Calculated properties

r2SCAN+U run on Cu₂VO₃(AsO₄) (Cm, monoclinic) finished: calculated least direct gap = 2.24 eV
HSE06 hybrid DFT run on Ba₂CuO₂Cl (R3̄m, rhombohedral) finished: calculated least direct gap = 3.95 eV, density = 4.47 g/cm³, energy above competing phases = -71 meV/atom
HSEsol run on Na₂InAlTe₄ (I4̄2m, tetragonal) finished: calculated least direct gap = 1.72 eV, density = 4.96 g/cm³
r2SCANh run on Ruddlesden-Popper Ba2SnO4 (I4/mmm) finished: calculated least direct gap = 4.72 eV, density = 6.65 g/cm³, energy above competing phases = -30 meV/atom; vs experiment: Ba2SnO4 (I4/mmm): density 6.4 g/cm³ (nanostructure, experimental, nanocrystalline powder, hydrostatic in toluene)
HSE06 hybrid DFT run on Rb₂Sc₂In₂O₇ (P3̄1m, trigonal) finished: calculated least direct gap = 4.21 eV
HSE06 hybrid DFT run on post-perovskite CaPtO₃ finished: calculated least direct gap = 3.21 eV
r2SCANh run on BeSiP2 (I-42d) finished: calculated least direct gap = 1.93 eV, density = 2.47 g/cm³, energy above competing phases = -156 meV/atom
HSE06 hybrid DFT run on Sc₃SbO₇ (Cmcm, orthorhombic) finished: calculated least direct gap = 5.30 eV, density = 4.89 g/cm³, energy above competing phases = 61 meV/atom
HSE06 hybrid DFT run on Hg2SnSiP4 (I-4) finished: calculated least direct gap = 1.20 eV, density = 6.03 g/cm³, energy above competing phases = 7 meV/atom
HSE06 hybrid DFT run on monoclinic Gd2O3 (C2/m) finished: calculated least direct gap = 5.51 eV, calculated band gap with spin-orbit coupling = 5.31 eV; vs experiment: optical gap 5.1 eV (roughly, at an unstated temperature, by electron energy-loss spectroscopy, on a thinned polycrystal)
HSE06 hybrid DFT run on LaAgOSe (P4/nmm, tetragonal) finished: calculated least direct gap = 2.18 eV
HSE06 hybrid DFT run on Ti3GeO8 (P2/m) finished: calculated least direct gap = 3.26 eV, density = 4.74 g/cm³, energy above competing phases = 28 meV/atom
HSE06 hybrid DFT run on CaO (P6₃/mmc, hexagonal) finished: calculated least direct gap = 4.61 eV; vs experiment: CaO (phase not stated): smallest direct gap 6.88 eV (2 K, at X)
HSE06 hybrid DFT run on BaZnOSe (Cmcm, orthorhombic) finished: calculated least direct gap = 2.96 eV, calculated band gap with spin-orbit coupling = 2.91 eV, density = 5.89 g/cm³, energy above competing phases = 45 meV/atom
HSE06 hybrid DFT run on MgZn₄S₅ (P3m1, trigonal) finished: calculated least direct gap = 3.50 eV
r2SCANh run on Cu₂CdSiSe₄ (I4̄2m, tetragonal) finished: calculated least direct gap = 1.44 eV, calculated band gap with spin-orbit coupling = 1.39 eV, density = 5.42 g/cm³, energy above competing phases = -20 meV/atom
HSE06 hybrid DFT run on Ba2InSbSe5 (Cmc21) finished: calculated least direct gap = 2.06 eV, density = 5.49 g/cm³, energy above competing phases = 3 meV/atom; vs experiment: Ba2InSbSe5 (orthorhombic): density 5.65 g/cm³ (153 K, calculated from X-ray cell)
HSE06 hybrid DFT run on CdAl₄O₇ (C2/c, monoclinic) finished: calculated least direct gap = 4.92 eV, density = 3.78 g/cm³, energy above competing phases = -3 meV/atom
HSE06 hybrid DFT run on Ca₂PF (Pnma, orthorhombic) finished: calculated least direct gap = 1.68 eV, density = 2.58 g/cm³
HSE06 hybrid DFT run on HgZn₄Se₅ (R3m, rhombohedral) finished: calculated least direct gap = 1.26 eV
HSE06 hybrid DFT run on pyrochlore Nd₂Sn₂O₇ (remark: 4f levels left out) finished: calculated least direct gap = 4.45 eV; vs experiment: band gap 3.5 eV (pyrochlore)
HSE06 hybrid DFT run on SiTeS (Pbcm, orthorhombic) finished: calculated least direct gap = 1.96 eV
HSE06+D3 run on (C₂SF₇)(AsF₆) (P2₁/c, monoclinic) finished: calculated least direct gap = 6.46 eV, density = 2.63 g/cm³, energy above competing phases = 160 meV/atom
HSE06 hybrid DFT run on CuGaAl4Se8 (P-4) finished: calculated least direct gap = 1.71 eV
HSE06 hybrid DFT run on Li2BaGeO4 (I-42m) finished: calculated least direct gap = 5.73 eV, calculated band gap with spin-orbit coupling = 5.64 eV, density = 4.61 g/cm³, energy above competing phases = 34 meV/atom
HSE06 hybrid DFT run on Pb₂ScSbO₆ (C2/c, monoclinic) finished: calculated least direct gap = 3.88 eV, calculated band gap with spin-orbit coupling = 3.57 eV
HSE06 hybrid DFT run on SrMg₂N₂ (P3̄m1, trigonal) finished: calculated least direct gap = 2.95 eV, density = 3.83 g/cm³, energy above competing phases = -22 meV/atom
HSE06 hybrid DFT run on AgAlBr4 (P-42c) finished: calculated least direct gap = 4.57 eV, density = 3.42 g/cm³, energy above competing phases = -48 meV/atom
HSE06 hybrid DFT run on CsGdZnO₃ (Cmcm, orthorhombic) finished: calculated least direct gap = 4.52 eV, calculated band gap with spin-orbit coupling = 4.36 eV
HSE06 hybrid DFT run on In₂SnTe (I4̄2d, tetragonal) finished: calculated least direct gap = 0.34 eV
HSE06 hybrid DFT run on Al₂SeS (P3m1, trigonal) finished: calculated least direct gap = 1.04 eV, calculated band gap with spin-orbit coupling = 0.97 eV
r2SCANh run on RaTi₆O₁₃ (P1̄, triclinic) finished: calculated least direct gap = 4.05 eV, calculated band gap with spin-orbit coupling = 3.99 eV, density = 5.17 g/cm³, energy above competing phases = 0 meV/atom